First-principles data

1. L10 FePt (P4/mmm), at 12 GPa: GGA-PBEsol magnetic moment 1.57 μB per atom; vs lab value: FePt (P4/mmm) at ambient pressure: net moment = 1.7 μB/atom
2. Sc$_{2}$FePd (#123): GGA-PBEsol average DOS within approximately ±0.2 eV of the Fermi level 0.332 states/eV per atom, Fermi velocity averaged over the Fermi surface 4.701 10⁵ m/s
3. BaAg$_{2}$SiSe$_{3}$S (#8): r²SCAN+D3(BJ) ΔE$_{mix}$ vs. I$\bar{4}$2m BaAg$_{2}$SiSe$_{4}$ and I$\bar{4}$2m BaAg$_{2}$SiS$_{4}$ 3.803 meV atom⁻¹
4. Cs$_{3}$PS$_{3}$ (#160): TPSS hole effective mass m$_{h}$* harmonically averaged over directions 2.368 m_e
5. MoPt$_{4}$ (#87): LDA ΔH$_{f}$ -0.30 eV/atom
6. 3C-SiC (F-43m): GGA-PBEsol VRH shear modulus G 187.2 GPa, Young's modulus (Voigt–Reuss–Hill average) 437.9 GPa, elastic stiffness constant C$_{11}$ 389.4 GPa, elastic stiffness constant C$_{12}$ 137.0 GPa, elastic stiffness constant C$_{44}$ 243.8 GPa, ν$_{VRH}$ 0.170; vs lab value: shear modulus = 192 GPa (zinc blende (3C, beta), quoted earlier experiment), Young's modulus = 420 GPa (β), C11 = 390 GPa (cubic), C12 = 142 GPa (cubic), C44 = 236 GPa, Poisson's ratio = 0.17 (3C, 298 K, isotropic aggregate average from single-crystal elastic constants)
7. Ba2SeH2 (P-3m1), at 4 GPa: GGA-PBEsol (remark: without LO-TO splitting) top zone-centre optical mode 808 cm⁻¹
8. LiSrP (#63): GGA-PBEsol V/N 21.6 Å3/atom
9. Zr2Co2Zn (C2/m): SOGGA V/N 15.1 Å3/atom
10. Nb$_{5}$Mo$_{3}$ (#123): MACE-MPA-0 (machine-learned potential) V/N 17.2 Å3/atom
11. Sr2Pd (Fm-3m): r²SCAN V/N 34.6 Å3/atom
12. In$_{2}$Ga$_{3}$P$_{4}$Sb (#160): GGA-PBEsol lowest ω$_{opt}$(Γ) (< 0 if imaginary) 37.08 cm⁻¹
13. AgPdSn (#8), cell parameters taken from AgInSn: HSE calculated energy gap 0.00 eV
14. ScZrIr$_{2}$ (#123): GGA-PBEsol ΔH$_{f}$ -0.90 eV/atom
15. MgZnO2 (P-3m1): GGA-PBEsol (remark: without LO-TO splitting) top zone-centre optical mode 645 cm⁻¹
16. Be$_{3}$CdSe$_{2}$Te$_{2}$ (#42): r²SCAN V/N 22.5 Å3/atom
17. Pt$_{3}$Cu$_{2}$ (#166): r²SCAN (remark: without LO-TO splitting) top zone-centre optical mode 240 cm⁻¹
18. NbRuCu (#194), cell parameters taken from NbRuIr: HISS+SOC average DOS within approximately ±0.2 eV of the Fermi level 0.453 states/eV per atom
19. TaNbB4 (Pmmm), 1 + 1 superlattice: r²SCAN ΔH$_{f}$ -0.72 eV/atom
20. V$_{2}$WTi$_{2}$ (#166): HSE calculated energy gap 0.00 eV
21. KNbTe$_{2}$ (#187): GGA-PBEsol bulk elastic modulus 48 GPa
22. FeRh4Ge3 (P4/mmm): PBEsol+DMFT calculated energy gap 0.00 eV
23. PdAgSn$_{4}$ (#123): r²SCAN ρλ figure of merit for c-axis transport 10.64 10⁻¹⁶ Ω m²
24. In2Ga5P4As3 (Cm): HSEsol V/N 22.3 Å3/atom